At the PBEsol level, Pd3Ir3GeSi2 (P-6) (remark: without LO-TO splitting) shows a highest phonon wavenumber at q = 0 (without LO–TO splitting) of 396 1/cm.
At the r2SCAN level, Ta2FeCoPt4 (Cmmm, no. 65) (remark: without LO-TO splitting) shows a highest phonon wavenumber at q = 0 (without LO–TO splitting) of 243 1/cm.
According to r2SCAN, In3C2 (R-3m, no. 166) (remark: without LO-TO splitting) has a highest phonon wavenumber at q = 0 (without LO–TO splitting) of 433 1/cm.
At the PBEsol level, Mg2ScGe (P4/mmm) (remark: without LO-TO splitting) shows a highest phonon wavenumber at q = 0 (without LO–TO splitting) of 311 1/cm.
According to LDA, TiPb2O6 (P-31m) (remark: without LO-TO splitting) has a highest phonon wavenumber at q = 0 (without LO–TO splitting) of 680 1/cm.
At the PET-OMAD-S (machine-learned potential) level, ZnCd4S2Se3 (R3m, no. 160) ((0001)-plane biaxial strain: -2%) (remark: without LO-TO splitting) shows a highest phonon wavenumber at q = 0 (without LO–TO splitting) of 300 1/cm.
According to r2SCAN, GaY2ScN4 (Cm, no. 8) (remark: without LO-TO splitting) has a highest phonon wavenumber at q = 0 (without LO–TO splitting) of 616 1/cm.
At the r2SCAN level, LuAl2Si2 (P-3m1, no. 164) ((0001)-plane biaxial strain: +1.6%) (remark: without LO-TO splitting) shows a highest phonon wavenumber at q = 0 (without LO–TO splitting) of 367 1/cm.
According to PBEsol, Ta2Ni3Rh (R-3m, no. 166) (remark: without LO-TO splitting) has a highest phonon wavenumber at q = 0 (without LO–TO splitting) of 402 1/cm.
At the r2SCAN level, Sn3SiGe4 (Cm, no. 8) (under an applied pressure of 0.5 GPa) (remark: without LO-TO splitting) shows a highest phonon wavenumber at q = 0 (without LO–TO splitting) of 347 1/cm.
According to HSE06, MgScCu4 (F-43m, no. 216) ([111] axis strained by +2%, remaining dimensions unchanged) (remark: without LO-TO splitting) has a highest phonon wavenumber at q = 0 (without LO–TO splitting) of 272 1/cm.
According to r2SCAN, Nb2MoO8 (P1) (+2.4% biaxial strain in the (001) plane, other dimensions held) (remark: without LO-TO splitting) has a highest phonon wavenumber at q = 0 (without LO–TO splitting) of 926 1/cm.
At the r2SCAN level, CaSnTe2 (P4/mmm, no. 123) (remark: without LO-TO splitting) shows a highest phonon wavenumber at q = 0 (without LO–TO splitting) of 169 1/cm.
At the HSE06 level, Zr2Ti3Ir (R-3m, no. 166) (remark: without LO-TO splitting) shows a highest phonon wavenumber at q = 0 (without LO–TO splitting) of 336 1/cm.
At the SevenNet-0 (machine-learned potential) level, CeC2 (I4/mmm, no. 139) (remark: without LO-TO splitting) shows a highest phonon wavenumber at q = 0 (without LO–TO splitting) of 1522 1/cm.
According to MACE-MPA-0 (machine-learned potential), V7Pt (Im-3m) (remark: without LO-TO splitting) has a highest phonon wavenumber at q = 0 (without LO–TO splitting) of 291 1/cm.
At the r2SCAN level, stannite Cu2ZnSnSe4 (remark: without LO-TO splitting) shows a highest phonon wavenumber at q = 0 (without LO–TO splitting) of 228 1/cm. Measurements on Cu2ZnSnSe4 (I-4) find a highest zone-centre phonon of 236 cm⁻¹ (powder, Raman).
According to optPBE-vdW, MnPd2Sn (Fm-3m, no. 225) (remark: without LO-TO splitting) has a highest phonon wavenumber at q = 0 (without LO–TO splitting) of 166 1/cm.
At the HSE06 level, Nb2W5 (R-3m, no. 166) (remark: without LO-TO splitting) shows a highest phonon wavenumber at q = 0 (without LO–TO splitting) of 250 1/cm.
At the r2SCAN+rVV10 level, MoN2F4 (P-1) (+0.8% uniaxial strain along [100]) (remark: without LO-TO splitting) shows a highest phonon wavenumber at q = 0 (without LO–TO splitting) of 2418 1/cm.
According to PBEsol, Ru2PtPd (P4/mmm) (remark: without LO-TO splitting) has a highest phonon wavenumber at q = 0 (without LO–TO splitting) of 217 1/cm.
At the PBEsol level, YScInAl (P4mm, no. 99) (remark: without LO-TO splitting) shows a highest phonon wavenumber at q = 0 (without LO–TO splitting) of 243 1/cm.
According to rVV10, Hf2TiS4Se2 (P3m1, no. 156) (lattice parameters set to Hf2SnS4Se2 values) (remark: without LO-TO splitting) has a highest phonon wavenumber at q = 0 (without LO–TO splitting) of 303 1/cm.
At the PBEsol level, WIn2AsO8 (Cmmm, no. 65) (lattice parameters set to WIn2SbO8 values) (remark: without LO-TO splitting) shows a highest phonon wavenumber at q = 0 (without LO–TO splitting) of 771 1/cm.
At the r2SCAN level, Rb2Ag2ThS4 (C2/m, no. 12) (remark: without LO-TO splitting) shows a highest phonon wavenumber at q = 0 (without LO–TO splitting) of 283 1/cm.
At the SevenNet-0 (machine-learned potential) level, Sc5InN6 (Pmmm, no. 47) (remark: without LO-TO splitting) shows a highest phonon wavenumber at q = 0 (without LO–TO splitting) of 611 1/cm.
At the SevenNet-l3i5 (machine-learned potential) level, NaAgCdSnO4 (I-4, no. 82) (remark: without LO-TO splitting) shows a highest phonon wavenumber at q = 0 (without LO–TO splitting) of 585 1/cm.
At the PET-MAD-S 1.6 (machine-learned potential) level, RbKZnO2 (I4mm, no. 107) (remark: without LO-TO splitting) shows a highest phonon wavenumber at q = 0 (without LO–TO splitting) of 770 1/cm.
According to SevenNet-l3i5 (machine-learned potential), Sn3AsO4F3 (R3, no. 146) (remark: without LO-TO splitting) has a highest phonon wavenumber at q = 0 (without LO–TO splitting) of 772 1/cm.
At the PBEsol level, B1 CaO ((111)-plane biaxial strain: -0.8%) (remark: without LO-TO splitting) shows a highest phonon wavenumber at q = 0 (without LO–TO splitting) of 282 1/cm. Experiment gives unstrained CaO (Fm-3m) a highest zone-centre phonon of 295 cm⁻¹ (infrared dielectric response).
At the r2SCAN level, GaAl2BSb4 (P3m1, no. 156) (remark: without LO-TO splitting) shows a highest phonon wavenumber at q = 0 (without LO–TO splitting) of 540 1/cm.
At the PBEsol level, stishovite (SiO2) (P42/mnm, no. 136) (remark: without LO-TO splitting) shows a highest phonon wavenumber at q = 0 (without LO–TO splitting) of 925 1/cm. Measurements on it find a highest zone-centre phonon of 967 cm⁻¹ (rutile (stishovite), Raman scattering).